MgTe (P63mc) was studied in MACE-MPA-0+D3(BJ) (machine-learned potential), where its lowest ω_opt(Γ) (< 0 if imaginary) equals 26.99 1/cm.
Within PET-MAD-S 1.6 (machine-learned potential), TiWO₅ (Pm) (ε_[001] = -1.2%, uniaxial) is found to have a strain energy per atom of 0.609 meV atom⁻¹ and a σ (uniaxial, tension positive) of -1.379 GPa.
Ge3Si (P63mc) was studied in hybrid DFT (HSE06), where its calculated direct band gap equals 0.868 eV.
GeWO5 (Pm) (on the lattice of SnWO5) was studied in DFT (PBEsol) (remark: doubtful), where its DOS within ~0.2 eV of EF equals 0.068 states/eV per atom.
Within PET-OMat-S+D3(BJ) (machine-learned potential), CuPt-ordered InP₀.₅As₀.₅ is found to have a G_VRH of 27.89 GPa, a Hill Young's modulus EH of 72.21 GPa, an elastic stiffness constant C11 of 101.8 GPa, an elastic stiffness constant C12 of 40.30 GPa, an elastic stiffness constant C13 of 33.14 GPa and an elastic stiffness constant C33 of 110.0 GPa.
GeSb2Te4 (I-4m2) (at 1 GPa) was studied in DFT (PBE), where its change in cell volume equals -2.381 %.
ordered PbHf₀.₅Ti₀.₅O₃ (P4/mmm) was studied in MACE-MPA-0 (machine-learned potential) (remark: without LO-TO splitting), where its highest optical phonon frequency at Γ equals 753 1/cm.
In experiments on SiC (α, wurtzite, P63mc), the electron mass is 0.6 m_e. Within optB86b-vdW, SiC (silicon carbide) (P6₃/mmc) is found to have an effective mass of electrons of 0.41 m_e.
Within PET-OMat-S (machine-learned potential), Pt₂Ni₃Cu₅ (C2/m) (ε_[100] = +1.5%, uniaxial) is found to have an atomic volume of 12.4 Å3/atom.
Within MACE-MPA-0 (machine-learned potential), GeAl2SnO6 (R3) is found to have a lowest ω_opt(Γ) (< 0 if imaginary) of 108.9 1/cm.
CrNiHgZn (P4mm) (at 8 gigapascals) was studied in DFT (PBEsol), where its net spin moment equals 0.87 μ_B/atom.
Within DFT (PBEsol), MnFeGe (P63/mmc) (+6.75% shear strain between [1-100] and [0001]) is found to have a DOS within ~0.2 eV of EF of 0.790 states/eV per atom, a spin polarization near the Fermi level of 2.31 %, a maximum atom-resolved spin moment of 2.197 μB, a strain energy per atom of 6.510 meV atom⁻¹ and a shearing stress (τ) of 2.526 GPa.
As measured, NbC (Fm-3m) has a volume of 11.16 Å³/atom (diffraction). NbC (P-6m2) was studied in DFT (LDA), where its atomic volume equals 11.1 Å3/atom.
Within PBE+D3(BJ), ordered WTiS₁.₅Se₂.₅ (P3m1) is found to have a DOS within ~0.4 eV of EF of 0.292 states/eV per atom.
Within DFT (PBE), MgCd₂S₂Se (P3m1) is found to have a ρ of 4.121 g/cm³, a mean NN distance of 2.536 Å, an a of 4.213 Å, a c-axis length of 10.28 Å and an average nearest-neighbor distance at the 4-coordinate Cd site of 2.590 Å.
ordered Ga₀.₅In₀.₂₅Al₀.₂₅P (P3m1) (ordered, space group P3m1, 30% unlike pairs) was studied in HSE06@PBE, where its calculated energy gap equals 1.79 eV.
When CsI (Pm-3m) is measured, the highest zone-centre phonon is 63.71 cm⁻¹ (measured phonon dispersion). Within PBE+D3(BJ), CsI (cesium iodide) (Fm3̄m) (remark: without LO-TO splitting) is found to have a highest optical phonon frequency at Γ of 65 1/cm.
ordered Mg₀.₅Zn₀.₅O (Pmc2₁) was studied in DFT (r2SCAN), where its atomic volume equals 11.8 Å3/atom.
Within DFT (r2SCAN), LaLuAl₂O₆ (P3̄m1) is found to have an effective mass of electrons of 0.40 m_e.
ordered Ba₀.₅Sr₀.₅HfS₃ (P6̄m2) was studied in DFT (PBE), where its ρ equals 5.127 g/cm³, its mean NN distance equals 2.716 Å, its a equals 6.845 Å, its c-axis length equals 6.179 Å and its average nearest-neighbor distance at the 6-coordinate Hf site equals 2.539 Å.
Within DFT (r2SCAN), Rb₂InNiF₆ (Fm3̄m) is found to have a net spin moment of 0.11 μ_B/atom.
cadmoselite (cadmium selenide) (ε_[0001] = +0.5%, uniaxial) was studied in Stillinger-Weber (force field), where its strain energy per atom equals 0.188 meV atom⁻¹ and its σ (uniaxial, tension positive) equals 0.436 GPa.
Pr₂MnTiO₆ (Fm3̄m) was studied in PET-OMat-S (machine-learned potential) (remark: not the ground state), where its atomic volume equals 12.6 Å3/atom.
As measured, unstrained CrTe (NiAs type, P63/mmc) has an ordered moment of 2.45 μB (for Cr). NiAs-type chromium monotelluride (under biaxial strain of -1.2% in the (112̄0) plane) was studied in DFT (LDA), where its DOS within ~0.2 eV of EF equals 0.706 states/eV per atom, its spin polarization near the Fermi level equals 38.96 %, its maximum atom-resolved spin moment equals 3.638 μB, its strain energy per atom equals 2.008 meV atom⁻¹ and its direction-averaged in-plane stress σip (positive for tension) equals -1.123 GPa.
Within SevenNet-0 (machine-learned potential), MgY₂Ge₂ (P4/mbm) (under biaxial strain of +1.5% in the (100) plane) is found to have an atomic volume of 23.0 Å3/atom.
Within HSE06@PBE, ordered Mg₀.₇₅Zn₀.₂₅O (Pm3̄m) is found to have a calculated direct band gap of 4.872 eV.
Experiment gives MoN (phase not stated) a formation enthalpy of -70 kJ/mol. Within PET-OMAD-S (machine-learned potential), δ-MoN (P63mc) (remark: doubtful: it includes the strain energy of another functional's geometry) is found to have an E_f of -0.63 eV atom⁻¹.
ScGaO₃ (C2/m) (ε_[100] = -3%, uniaxial) was studied in GLLB-SC (remark: doubtful), where its harmonic mean of the directional hole effective masses equals 1.501 m_e.
When Ni2In (P63/mmc) is measured, the volume is 13.56 Å³/atom (diffraction). Within DFT (PBE), B82 Ni₂In is found to have an atomic volume of 14.2 Å3/atom.
Within PBE0@PBE, In₅AlN₆ (P31m) is found to have a calculated direct band gap of 1.969 eV.
Within rSCAN, ordered Sn₀.₂Si₀.₈C (P3m1) (ε_[112̄0] = +3%, uniaxial) is found to have a calculated energy gap of 1.09 eV.
Within DFT (LDA), Co3Pt2Cu3 (P4mm) (-3% biaxial strain in the (001) plane, other dimensions held) is found to have a net spin moment of 0.64 μ_B/atom.